Task: estimate the r2SCAN result for orthorhombic CsNaZrF6 (Cmc2_1).
Answer: decomposition energy (negative if stable) 17 meV atom⁻¹

Task: estimate the r2SCAN result for hexagonal Ge (P-6m2).
Answer: largest site-resolved magnetic moment 0.14 μB, Js 0.03 T, absolute DOS spin polarization at EF 20 % and energy by which FM order is favored over the best competing order 34 meV per magnetic atom

Task: estimate the r2SCAN+rVV10 result for Li2MnSe2 (R-3m).
Answer: largest site-resolved magnetic moment 4.19 μB, Js 0.00 T and energy by which FM order is favored over the best competing order -211.9 meV per magnetic atom

Task: estimate the PBE+U result for KCr2F6 (Cm).
Answer: net magnetization 0.78 μ_B/atom

Task: estimate the r2SCAN+U+rVV10 result for tetragonal BaLaMnO4 (I4mm).
Answer: formation energy per atom -2.99 eV atom⁻¹

Task: estimate the HSE06 result for Ba2LaInO5 (Ima2).
Answer: theoretical minimum direct band gap 2.74 eV

Q: What does HSE06 give for trigonal LuAlTeO6 (P312)?
A: The formation energy per atom is -2.42 eV atom⁻¹.

Q: What does r2SCAN+rVV10 give for AcThS3 (Pnma)?
A: The cell volume per atom is 25.0 Å³ per atom.

Q: What does r2SCAN+U give for double perovskite Sr2CuWO6?
A: The largest site-resolved magnetic moment is 0.68 μB, the Js is 0.00 T and the energy by which FM order is favored over the best competing order is -26 meV per magnetic atom.
When it is measured, the ordered moment is 0.57 μB (for Cu, 3 K, high-flux neutron powder diffraction).

Q: What does r2SCAN give for tetragonal Ti5VCo2 (P4/mmm)?
A: The largest site-resolved magnetic moment is 1.85 μB, the Js is 0.50 T and the absolute DOS spin polarization at EF is 49 %.

Q: What does r2SCAN give for monoclinic Lu2CuPS2 (C2/m)?
A: The net magnetization is 0.00 μ_B/atom.

Task: estimate the r2SCAN result for Gd2CTe (P63/mmc).
Answer: formation energy per atom -1.00 eV atom⁻¹

Task: estimate the r2SCAN+rVV10 result for monoclinic W3TeSe2S3 (P2_1).
Answer: cell volume per atom 20.5 Å³ per atom

Q: What does r2SCAN+D4 give for BiCuP2Se6 (P-31c)?
A: The net magnetization is 0.00 μ_B/atom.

Q: What does r2SCAN+U give for YFe(BO3)2 (R32)?
A: The formation energy per atom is -2.80 eV atom⁻¹.

Q: What does r2SCAN+U give for monoclinic Na8Cr7WO16 (P2/m)?
A: The largest site-resolved magnetic moment is 2.45 μB, the Js is 0.00 T and the energy by which FM order is favored over the best competing order is -59 meV per magnetic atom.

Task: estimate the r2SCAN+rVV10 result for trigonal Mg2ZrI6 (P3m1).
Answer: mass fraction released as I in the first step 28.2 %

Q: What does HSE06 give for rhombohedral Tl3BiS3 (R3m)?
A: The theoretical band gap Eg is 1.71 eV.

Q: What does r2SCAN give for monoclinic YBO3 (Cm) (ISPIN = 1)?
A: The cell volume per atom is 10.8 Å³ per atom.
In the lab, YBO3 (Cmcm) shows a volume of 10.89 Å³/atom (diffraction).

Q: What does r2SCANh give for tetragonal CsLiTe (P4/nmm)?
A: The net magnetization is 0.00 μ_B/atom.

Task: estimate the r2SCAN result for cubic CoNiGa2 (Fm-3m) (ISPIN = 1).
Answer: cell volume per atom 11.7 Å³ per atom

Task: estimate the r2SCAN+rVV10 result for RbAlGe2O6 (C2).
Answer: density 3.48 g/cm³, decomposition energy (negative if stable) 83 meV atom⁻¹ and cohesive energy Ec 5.22 eV atom⁻¹

Q: What does r2SCAN+rVV10 give for inverse spinel Li2CoCl4?
A: The cell volume per atom is 19.1 Å³ per atom.

Task: estimate the r2SCAN+U result for cubic Ba2NiOsO6 (Fm-3m).
Answer: net magnetization 0.40 μ_B/atom
As measured, Ba2NiOsO6 (P-3m1) has a saturation moment per atom of 0.071 μB (powder, 5 K, SQUID isothermal magnetization).

Task: estimate the r2SCAN result for tetragonal Cd3CrTe4 (I-42m).
Answer: formation energy per atom -0.43 eV atom⁻¹

Q: What does r2SCAN give for rhombohedral LiCd13Ti6Cl38 (R-3) (remark: the magnetic order is undecided)?
A: The largest site-resolved magnetic moment is 1.57 μB, the Js is 0.10 T and the absolute DOS spin polarization at EF is 91 %.

Q: What does r2SCAN give for RuSbAs (P21/c)?
A: The formation energy per atom is -0.35 eV atom⁻¹.

Task: estimate the r2SCAN with independent particles and HSE06's gap result for K2Cr4O13 (C2) (gap: HSE06, wavelength: 589, thickness: 500).
Answer: independent-particle electronic dielectric constant 3.64

Task: estimate the HSE06 result for trigonal Zr2TiO3S3 (P31m).
Answer: theoretical band gap Eg 2.16 eV

Q: What does r2SCAN give for Rb2OsSbO6 (Fm-3m)?
A: The net magnetization is 0.00 μ_B/atom.

Task: estimate the r2SCAN result for orthorhombic Zr3TiAs2 (Pmn2_1) (remark: the magnetic order is undecided).
Answer: largest site-resolved magnetic moment 0.61 μB, Js 0.00 T, absolute DOS spin polarization at EF 0.0 % and energy by which FM order is favored over the best competing order -1.8 meV per magnetic atom

Q: What does r2SCAN give for K4(B3H8)2(B12H12) (C2/m)?
A: The net magnetization is 0.00 μ_B/atom.